DFT results

PBE predicts that Hf4Nb3 (space group Imm2) has a calculated band gap of 0.00 eV. When unstrained Si (4-layer polytype, P63/mmc) is measured, the band gap is 1.2 eV (optical transmission). PBE0 gives hexagonal diamond Si (+1% uniaxial strain along [1-100], other dimensions held) a calculated band gap of 1.67 eV.